Simulation summary

HSE predicts that CaHgZnSi2 (space group I-4m2, #119) has a volume per atom of 20 Å^3/atom.
r²SCAN gives Co6HfGe4 (space group P-6m2, #187) a volume per atom of 13 Å^3/atom.
r²SCAN gives CaAg6Ga2 (space group P4/mmm, #123) a bulk elastic modulus of 82 GPa.
r²SCAN gives Hf3Zr3PtSb2 (space group P-62m) a volume per atom of 22 Å^3/atom.
r2SCAN+SOC predicts that Ta4Mo3Ir (space group Pmmm, #47) (+0.8% equibiaxial strain in (001)) has a volume per atom of 17 Å^3/atom.
HSE predicts that Cd2Zn3S2Te3 (space group R3m, #160) has a unit-cell parameter a of 4.262 angstrom, a c-axis length of 52.49 angstrom, a mass density of 5.236 g/cm³, an avg. NN distance r_NN of 2.560 angstrom, a min. Te–1NN distance of 2.633 angstrom and a maximum distance from Te to its first-shell neighbors of 2.804 angstrom.
DFT-LDA predicts that MoS2 (space group P63mc) has an average DOS within approximately ±0.2 eV of the Fermi level of 0.412 states/eV per atom.
B1WC gives BaMgAg2Nb2O8 (space group P-3, #147) a calculated minimum direct band gap of 4.170 eV.
r²SCAN gives ZnCdGe2P2As2 (space group C2, #5) (sheared by +1.5% between the [010] and [100] axes) a directional harmonic mean hole mass ⟨1/m_h*⟩⁻¹ of 0.152 m0, a total energy per atom referenced to zero strain of 0.868 meV per atom and a shear stress σ_s of 0.823 GPa.
GGA-PBEsol gives RuRhCo4 (space group C2/m, #12) a lowest zone-center optical phonon frequency (negative if imaginary) of -94.60 cm⁻¹.
GFN1-xTB (tight binding) gives Pb4STe3 (space group R-3m) (+1.5% biaxial strain in the (0001) plane) a total energy per atom referenced to zero strain of 3.128 meV per atom and a ⟨σ_∥⟩ (tension positive) of 1.185 GPa.
r²SCAN predicts that IrSn2 (space group Fm-3m) (+1.6% biaxial strain in the (001) plane) has a calculated bandgap of 0.0 eV. When unstrained IrSn2 (Fm-3m) is measured, the band gap is 0 eV (a metal, no gap).
r²SCAN predicts that wolframite-type nickel molybdate (+1.6% strain along [010], no Poisson relaxation) has a calculated bandgap of 1.4 eV. In the lab, unstrained NiMoO4 (P2/c) shows a band gap of 1.7 eV (polycrystal, 295 K, optical reflectance edge).
EAM (force field) predicts that Ag7Pd2 (space group I4/mmm) has an elastic modulus C44 of 49.70 GPa, a Poisson's ratio (Voigt–Reuss–Hill average) of 0.359, a polycrystalline P-wave velocity of 3.799 km s⁻¹, a shear sound speed (polycrystalline) of 1.781 km s⁻¹ and a Debye temperature from elastic constants of 234.5 K.
r²SCAN predicts that RbCaLuF6 (space group P-6, #174) has an average electron effective mass of 0.56 m0.
SCC-DFTB (tight binding) gives hexagonal diamond silicon (space group P6_3/mmc, #194) ((11-20) biaxial strain, ε_∥ = -3.6%, ε_⊥ = 0) a calculated bandgap of 1.8 eV. In the lab, unstrained Si (4-layer polytype, P63/mmc) shows a band gap of 1.2 eV (optical transmission).
GGA-PBEsol predicts that Fe3Si2 (space group R-3m, #166) (-1.5% equibiaxial strain in (0001)) has a total magnetic moment per atom of 0.9 μ_B/atom.
WC gives Ca3SnSe4 (space group P4/mmm, #123) a volume per atom of 26 Å^3/atom.
GGA-PBEsol predicts that Ti5Fe4Ir (space group P4/mmm, #123) has a volume per atom of 13 Å^3/atom.
GGA-PBEsol gives ordered Ta2.5Nb2.5Mn (space group Pmm2, #25) (Pmm2-ordered, unlike-pair fraction 52%) an average DOS within approximately ±0.4 eV of the Fermi level of 1.020 states/eV per atom and an energy relative to the Pmmm ordering of 7.082 meV per atom.
TPSS gives Zr3TiSb2As2 (space group P-3m1, #164) (P3m1-ordered, unlike-pair fraction 5%) (remark: doubtful: it includes the strain energy of another functional's geometry) an energy relative to the P3m1 ordering with 20% unlike pairs of 2.565 meV per atom.
HSE gives Ga2AlAs3 (space group Cm) a mass density of 4.735 g/cm³, an avg. NN distance r_NN of 2.454 angstrom, a unit-cell parameter a of 20.80 angstrom, a length of lattice vector b of 4.005 angstrom, a c-axis length of 6.588 angstrom and a conventional unit cell angle β of 90.00 degrees.
HSE predicts that Lu2Pd5B4 (space group Fmmm, #69) has a volume per atom of 13 Å^3/atom.
DFT-LDA gives CuAl3As2Se2 (space group P-4m2, #115) an average electron effective mass of 0.13 m0.
GGA-PBEsol gives ZnInGaSe3Te (space group P1, #1) a volume per atom of 27 Å^3/atom.
r²SCAN gives BeCd6S7 (space group R3) an average electron effective mass of 0.18 m0.
HSE06+D3 gives N (nitrogen) (space group R-3c, #167) (remark: doubtful: two programs disagree under rev-vdW-DF2) a unit-cell parameter a of 9.503 angstrom and a c-axis length of 12.91 angstrom.
HSE gives YTiNO2 (space group I2_12_12_1, #24) a calculated minimum direct band gap of 2.797 eV and a directional harmonic mean hole mass ⟨1/m_h*⟩⁻¹ of 0.850 m0.
GGA-PBEsol predicts that MnAl (manganese aluminum) (space group Pm-3m, #221) (+1.5% uniaxial strain parallel to [111]) has a volume per atom of 12 Å^3/atom.
DFT-LDA gives BaInTe2F (space group P4/mmm) a volume per atom of 28 Å^3/atom.
HSE12s predicts that Pu2O2S (space group P-3m1) (+2.4% uniaxial strain along [0001]) has a total magnetic moment per atom of 2.0 μ_B/atom.
HSE predicts that α′-Ag3In (space group Pm-3m) has a calculated bandgap of 0.0 eV.